Mn3InN (Pm-3m) by PBEsol => density 8.743 g/cm³, mean distance to the nearest neighbour 2.069 Å, lattice constant a 3.821 Å, mean distance from the In site to its 12 nearest neighbours 2.702 Å; vs measured: a = 4.029 Å (295 K)
cubic BaTiO3 (Pm-3m) by GW (G0W0 from LDA) => calculated band gap 3.00 eV; vs measured: band gap = 3.41 eV (thermal gap from high-temperature equilibrium conductivity (above 600 C), conductivity minimum vs PO2)
MnVN2Br2 (P-6m2), +1.5% isotropic strain within the (0001) plane by rev-vdW-DF2 => density of states within about 0.2 eV of the Fermi level 0.489 states/eV per atom, spin polarisation near the Fermi level 28.48 %, largest spin moment on one atom 4.217 μB, energy relative to the unstrained cell 4.562 meV/atom, mean in-plane stress, positive in tension 2.750 GPa
ScInN2 (P4/mmm), -1% uniaxial strain parallel to [001] by HSEsol => calculated smallest direct gap 2.194 eV